Computed values

ZrZn15Sn16Sb16P16 (space group P1)
functional: r2SCAN+rVV10
volumetric mass density: 5.28 g/cm3
E_hull (compound itself excluded from the hull): 76 meV atom⁻¹
cohesive energy per atom: 3.08 eV atom⁻¹
density of states at the Fermi level: 0.02 per eV per atom

ZrIr2Si2 (zirconium iridium silicide) (space group I4/mmm)
functional: DFT-r2SCAN
bulk elastic modulus: 227 GPa

TlLaP2S6 (space group P2_1/c)
functional: DFT-HSE06
net magnetic moment μ: 0.0 μB/atom

HfTe5 (hafnium telluride) (space group Cmcm)
functional: r2SCAN+rVV10
E_f: -0.5 eV atom⁻¹

CsCuMgS2 (cesium copper magnesium sulfide) (space group Cmme)
functional: r2SCAN+U, scaled to measurement
r²SCAN+U emission energy Eem of Mn²⁺: 2.12 eV

Ba-Pt-Ga-Sn compound BaPtGaSn2 (space group I4mm)
functional: r2SCAN+rVV10
volume: 25 Å³ per atom

FeSbTe (space group P2_1/c)
functional: r2SCAN+rVV10
volume: 20 Å³ per atom

La-Cu compound La5Cu2 (space group C2/c)
functional: DFT-r2SCAN
net magnetic moment μ: 0.0 μB/atom

TiSe3 (titanium selenide) (space group P2_1/m)
functional: r2SCAN+rVV10
shear modulus of elasticity: 23 GPa
tensile modulus: 57 GPa

Zr3SiC (space group Cmcm), (011) surface
functional: DFT-r2SCAN
γ_surf: 2.0 J m-2

Tm4N3S (space group R-3m), (01-18) surface
functional: DFT-r2SCAN
work function Φ: 1.9 eV

La5Sb3 (space group P63/mcm), compare: mixture
functional: DFT-PBEsol
V0 (PBEsol): 31.56 Å³ per atom
energy of formation ΔEf (GGA-PBEsol): -1.024 eV atom⁻¹
maximum local magnetic moment (PBEsol): 0.00 μ_B
measured: formation enthalpy -853.7 kJ/mol (300 K, direct-reaction isoperibol calorimetry)

beta-Mn2V2O7 (space group C2/m), (31-1) surface
functional: r2SCAN+U
γ_surf: 0.7 J m-2

Li-Ta-Ru compound LiTa5Ru6 (space group Immm), (123) face
functional: DFT-r2SCAN
work function Φ: 4.6 eV

Zr3Si (space group P42/n), compare: mixture
functional: RPBE against the same mixture relaxed again
energy above the competing-phase mixture (RPBE): 15 meV atom⁻¹

Ni2As (nickel arsenide) (space group P-62m)
functional: DFT-r2SCAN
net magnetic moment μ: 0.0 μB/atom